Formula  Space group  System  Method  Remark  Result  observed
MgBaTe₂  Pnma  -  PBEsol+D3  -  hole effective mass (harmonic mean over directions) 0.487 m_0  -
SnHfPb₂O₆  Imm2  -  mBJ  doubtful  hole effective mass (harmonic mean over directions) 1.880 m_0  -
Li₂KSb  R-3m  -  r²SCAN  -  hole effective mass (harmonic mean over directions) 0.344 m_0  -
elpasolite BiAgCs₂Br₆  -  at 2 GPa  TASK  -  hole effective mass (harmonic mean over directions) 0.347 m_0  -
ordered AuAlSe₀.₅S₁.₅  Pm  -  r2SCAN+D3(BJ)  -  hole effective mass (harmonic mean over directions) 0.322 m_0; highest phonon frequency at q = 0 for the cell used in the calculation 503.9 cm⁻¹; excess enthalpy over a mechanical mixture of Pccm AuAlS₂ and Pccm AuAlSe₂ 1.283 meV atom⁻¹  -
SnHfO3  P21/m  -  GGA-PBEsol  -  hole effective mass (harmonic mean over directions) 1.021 m_0; arithmetic mean of the Voigt and Reuss shear moduli 54.77 GPa; Young's modulus (Voigt–Reuss–Hill average) 136.9 GPa; Poisson's ratio from the Hill-averaged bulk and shear moduli 0.250; speed of sound (longitudinal, polycrystalline) 4.521 km s⁻¹  -
ThLiNTe  R-3m  -  r2SCAN+D4  -  hole effective mass (harmonic mean over directions) 0.615 m_0  -
Cs2SnCl4IBr  I4mm  -  TM  -  hole effective mass (harmonic mean over directions) 1.069 m_0; excess enthalpy over a mechanical mixture of I4/mmm Cs₂SnCl₄Br₂ and I4/mmm Cs₂SnCl₄I₂ 4.392 meV atom⁻¹  -
SnAl₂Te  I-42d  -  GGA-PBEsol  -  hole effective mass (harmonic mean over directions) 0.178 m_0; arithmetic mean of the Voigt and Reuss shear moduli 23.17 GPa; Young's modulus (Voigt–Reuss–Hill average) 59.41 GPa; second-order elastic constant C11 65.86 GPa; second-order elastic constant C12 36.35 GPa  -
CaAgSb  P63mc  -  mBEEF  doubtful: the gap is so narrow that the bands may be inverted  hole effective mass (harmonic mean over directions) 0.090 m_0  CaAgSb (Pnma): hole mass = 0.5 m_e (polycrystal, 323 K, Seebeck and Hall data)
NbScO₄  C2/m  -  r²SCAN  -  hole effective mass (harmonic mean over directions) 5.800 m_0; arithmetic mean of the Voigt and Reuss shear moduli 54.27 GPa; Young's modulus (Voigt–Reuss–Hill average) 146.8 GPa; Poisson's ratio from the Hill-averaged bulk and shear moduli 0.353; speed of sound (longitudinal, polycrystalline) 7.667 km s⁻¹  -
In₂Se₅  I4/m  -  GGA-PBEsol  -  hole effective mass (harmonic mean over directions) 0.512 m_0; arithmetic mean of the Voigt and Reuss shear moduli 16.46 GPa; Young's modulus (Voigt–Reuss–Hill average) 40.04 GPa; second-order elastic constant C11 49.59 GPa; second-order elastic constant C12 -0.59 GPa; second-order elastic constant C13 11.34 GPa  -
ordered K₀.₅Li₀.₅BeP  P-3m1  -  r²SCAN  -  hole effective mass (harmonic mean over directions) 0.437 m_0  -
Pb₃CdSe₃Te  R3m  -  v2-sregTM  -  hole effective mass (harmonic mean over directions) 0.484 m_0  -
ordered CsSbS₀.₅Te₁.₅  P1  -  AM05  -  hole effective mass (harmonic mean over directions) 1.539 m_0  -
ordered AgAlSe₁.₅Te₀.₅  C2  -  SCAN  -  hole effective mass (harmonic mean over directions) 0.406 m_0  -
FeCrF₆  R-3  -  PBEsol+U  not the ground state; doubtful  hole effective mass (harmonic mean over directions) 3.906 m_0  -
LaLiS₂  P-3m1  -  GGA-PBEsol  doubtful  hole effective mass (harmonic mean over directions) 0.745 m_0  -
CdAgKSeS  P-1  -  r2SCAN+D4  -  hole effective mass (harmonic mean over directions) 0.953 m_0  -
InAg₄La  F-43m  -  r²SCAN  doubtful: the gap is so narrow that the bands may be inverted  hole effective mass (harmonic mean over directions) 0.220 m_0  -
Sr3BaS4  Cmmm  -  GGA-PBEsol  -  hole effective mass (harmonic mean over directions) 0.507 m_0; arithmetic mean of the Voigt and Reuss shear moduli 31.88 GPa; Young's modulus (Voigt–Reuss–Hill average) 79.19 GPa; Poisson's ratio from the Hill-averaged bulk and shear moduli 0.242; speed of sound (longitudinal, polycrystalline) 4.885 km s⁻¹  -
TaTlKCsSe₄  I222  -  GGA-PBEsol  doubtful  hole effective mass (harmonic mean over directions) 1.079 m_0  -
Zn₃BeS₂Se₂  Cmm2  -  TASK  -  hole effective mass (harmonic mean over directions) 0.480 m_0  -
Sr₂BaO₃  P-3m1  -  GGA-PBEsol  doubtful  hole effective mass (harmonic mean over directions) 1.070 m_0  -
AlHgRbF₆  P312  -  N12  doubtful  hole effective mass (harmonic mean over directions) 6.261 m_0  -
HgMg₂I₄  R-3m  -  LDA  -  hole effective mass (harmonic mean over directions) 1.585 m_0  -
InIrS  Pmn2₁  -  AM05  -  hole effective mass (harmonic mean over directions) 0.573 m_0  -
Li2YLuS4  I-4m2  -  LDA (VWN)  -  hole effective mass (harmonic mean over directions) 0.540 m_0  -
Sr₃S₂Te  P-3m1  -  GGA-PBEsol  -  hole effective mass (harmonic mean over directions) 0.482 m_0; arithmetic mean of the Voigt and Reuss shear moduli 29.52 GPa; Young's modulus (Voigt–Reuss–Hill average) 73.02 GPa; second-order elastic constant C11 82.66 GPa; second-order elastic constant C12 24.19 GPa  -
Cd₇S₄Te₂Se  Imm2  -  r²SCAN  -  hole effective mass (harmonic mean over directions) 0.399 m_0; highest phonon frequency at q = 0 for the cell used in the calculation 284.0 cm⁻¹; excess enthalpy over a mechanical mixture of Imm2 Cd₇S₄Se₃ and Imm2 Cd₇S₄Te₃ 0.426 meV atom⁻¹  -
CuAuAgSbS₄  P222  -  GGA-PBEsol  doubtful: the gap is so narrow that the bands may be inverted  hole effective mass (harmonic mean over directions) 0.437 m_0  -
AlGa3SnAs2Se  Cm  -  optB86b-vdW  doubtful  hole effective mass (harmonic mean over directions) 0.205 m_0  -